Ca2YS3 (P-3m1) | r2SCAN meta-GGA | volume 22.2 Å³ per atom
cubic KTaO3, started as P4mm | DSH | calculated smallest direct gap 4.915 eV; vs lab value: smallest direct gap 4.35 eV (single crystal, spectroscopic ellipsometry)
CaCu2Au3 (P6/mmm, hexagonal), on the lattice of CaCu2Zn3 | HISS | density of states within about 0.2 eV of the Fermi level 0.230 states/eV per atom
K4STe (R-3m) | DFT (PBEsol) | shear modulus (Hill average) 7.66 GPa | Young's modulus (Hill average) 19.93 GPa | elastic constant C11 25.47 GPa | elastic constant C12 12.06 GPa | elastic constant C13 11.93 GPa
GeGaAsTe (P3m1, trigonal) | HSE06+D3(BJ) | calculated smallest direct gap 0.514 eV | hole mass (harmonic mean over directions) 0.197 m_e
Ti3C2N (Immm) | vdW-DF-cx | density of states within about 0.4 eV of the Fermi level 0.273 states/eV per atom
Sc4Ga2N (I4/mmm, tetragonal), on the lattice of Y4Ga2N | DFT (PBEsol) (remark: doubtful) | phonon-limited resistivity at 300 K 616.4 μΩ cm
AgNi3Al4 (Cmmm) | r2SCAN meta-GGA | volume 12.8 Å³ per atom
InGa4As2Sb3 (Imm2), -1% biaxial strain in the (001) plane | HSE06 hybrid DFT | calculated band gap 0.45 eV
Pb2Sn2MgTe5 (R3m) | DFT (PBEsol) | volume 31.0 Å³ per atom
Li2CaMgBr6 (R3) | DFT (PBEsol) | hole mass (harmonic mean over directions) 0.920 m_e | shear modulus (Hill average) 13.12 GPa | Young's modulus (Hill average) 33.98 GPa | elastic constant C11 43.48 GPa | elastic constant C12 18.70 GPa | elastic constant C13 19.31 GPa
Cu3N (Pm-3m, cubic) | DFT (PBEsol) (remark: without LO-TO splitting) | highest zone-center phonon 680 cm⁻¹; vs lab value: Cu3N (cubic anti-ReO3, Pm-3m): highest zone-centre phonon 629.1 cm⁻¹ (film, FTIR reflectivity and transmissivity)
Ca6Sn2NF (Fm-3m, cubic) | HSE06 hybrid DFT | calculated band gap 0.62 eV
Cu3Au-type CrPt3 | HSE06 hybrid DFT | volume 14.8 Å³ per atom; vs lab value: volume 14.52 Å³/atom (diffraction)
HfNb2Ni6Ga3 (Immm, orthorhombic) | HISS | volume 13.1 Å³ per atom
NiCu2In (P4/mmm, tetragonal) | DFT (PBEsol) | bulk modulus 148 GPa